Computed values

CrFe3Zr2 (R-3m, #166) by PET-OMat-S (machine-learned potential) (remark: not the ground state; without LO-TO splitting) → ω_max(Γ) 321 1/cm
AgNbZn2 (P4/mmm, #123) by HSE06 (remark: without LO-TO splitting) → ω_max(Γ) 203 1/cm
At3Ca5P3Sr (Cm, #8), at p = 1.5 GPa by r2SCAN (remark: without LO-TO splitting) → ω_max(Γ) 279 1/cm
BeCsI5Mg (P1, #1) by HSE06 (remark: without LO-TO splitting) → ω_max(Γ) 485 1/cm
AlGaIn4N6 (Pm, #6), +2% axial strain in the [100] direction by HSE06 (remark: without LO-TO splitting) → ω_max(Γ) 688 1/cm
In3Al3Sb2As4 (P3m1), -3% biaxial strain in the (11-20) plane by r2SCAN (remark: without LO-TO splitting) → ω_max(Γ) 387 1/cm
BaZn2GeGa (I4mm) by SevenNet-0 (machine-learned potential) (remark: without LO-TO splitting) → ω_max(Γ) 130 1/cm
YHfGe (P4/nmm) by PBEsol (remark: without LO-TO splitting) → ω_max(Γ) 181 1/cm
Al2InY6Zn3 (Immm, #71) by PET-OMat-S (machine-learned potential) (remark: without LO-TO splitting) → ω_max(Γ) 246 1/cm
indium monotelluride (R3m, #160), -3% (0001) biaxial strain by rev-vdW-DF2 (remark: without LO-TO splitting) → ω_max(Γ) 204 1/cm
Fe3Hf2Ru3Si3Ti (Imm2, #44) by r2SCAN (remark: without LO-TO splitting) → ω_max(Γ) 359 1/cm
AlGaHgS3Se (P1, #1) by SevenNet-l3i5 (machine-learned potential) (remark: without LO-TO splitting) → ω_max(Γ) 422 1/cm
PtCuAl (Imm2) by PBEsol (remark: without LO-TO splitting) → ω_max(Γ) 287 1/cm
zirconia (Pca21, #29), applied [001]–[010] shear of +1.2% by r2SCAN (remark: without LO-TO splitting) → ω_max(Γ) 724 1/cm; vs measured: unstrained ZrO2 (monoclinic, P21/c): highest zone-centre phonon 753 cm⁻¹ (powder, Raman spectroscopy)
In2PSb (C2/m, #12) by SOGGA11 (remark: without LO-TO splitting) → ω_max(Γ) 202 1/cm
AsInO2 (R-3m, #166) by HSE06 (remark: without LO-TO splitting) → ω_max(Γ) 579 1/cm